Simulation summary

## Ca4Li5Al3 (P2/m)
DFT-LDA results
calculated Eg: 0.00 eV

## lautite (CuAsS) (Pnma)
WC results
average DOS within approximately ±0.4 eV of the Fermi level: 0.101 states/eV per atom

## Cd₃Br₅Cl (Cm)
DFT-LDA results
volume per atom: 25.5 Å3/atom

## niobium zirconium titanium silicide (NbZr₂TiSi₄) (Pm)
DFT (PBE) results
volume per atom: 16.5 Å3/atom

## calcium magnesium lead germanide (Ca₄Mg₃PbGe₄) (P4̄3m)
SevenNet-l3i5 (machine-learned potential) results
ΔHf: -0.46 eV/atom

## Bi₂Sb₂Se₃Te₃ (Cm)
PBE+D3(BJ) results
remark: doubtful: the gap is so narrow that the bands may be inverted
electron band mass: 0.13 m_0

## cadmium manganese telluride (CdMnTe₂) (P3̄m1), (101̄0) surface, d_slab = 14.7 Å
DFT (PBE) results
remark: not the ground state
WF: 4.83 eV

## Nb₂SC (Imm2)
PET-MAD-S 1.6 (machine-learned potential) results
remark: without LO-TO splitting
highest Γ-point phonon frequency: 527 1/cm

## scandium oxide (P3̄m1)
SevenNet-0 (machine-learned potential) results
volume per atom: 11.3 Å3/atom
measured: Sc2O3 (Ia-3): volume 11.89 Å³/atom (296 K, diffraction)

## gallium aluminum phosphide (GaAlP₂) (Pmc2₁), (010) surface, d_slab = 13.4 Å
PET-OMat-S (machine-learned potential) results
surface energy γ: 0.63 J/m^2

## Na₂Ta₂S₅O (I4/mmm)
SevenNet-l3i5 (machine-learned potential) results
B0: 100 GPa

## Sn₂Ge₃Si₃ (R3m)
GFN1-xTB (tight binding) results
arithmetic mean of the Voigt and Reuss shear moduli: 28.06 GPa
VRH-averaged elastic modulus E: 74.00 GPa
elastic stiffness c11: 105.9 GPa
elastic stiffness c12: 46.51 GPa
elastic stiffness c13: 45.83 GPa
elastic stiffness c33: 125.5 GPa

## Sn2ZnO3 (C2/m), (100) surface, 13.3 Å film
DFT (r2SCAN) results
E_vac − E_CBM: 2.94 eV

## Co₃NiSiGe (Pm), palladium atom occupying a cobalt lattice site (next to 5 Co, 2 Ge, 3 Ni and 3 Si), doped with 16.7% palladium
DFT (PBE) results
average DOS within approximately ±0.4 eV of the Fermi level: 0.787 states/eV per atom
spin polarization around the Fermi energy: -30.59 %
net spin magnetic moment per cell: 2.826 Bohr magnetons
largest local magnetic moment (spin contribution): 0.770 Bohr magnetons

## MoSSe (P3̄m1), sheet, 5 layers thick
DFT (PBEsol) results
remark: doubtful
ionisation energy: 4.53 eV

## Al8As7Sb (C2), Sn substituting for Al (site 2 of 4), 1 in 16
DFT (r2SCAN) results
unit-cell parameter a: 12.89 Å
b-axis lattice constant: 5.768 Å
cell parameter along the c axis: 11.54 Å
average distance from the dopant site to its 4 nearest neighbors: 2.705 Å
per-atom volume change ΔV/V0: 1.614 %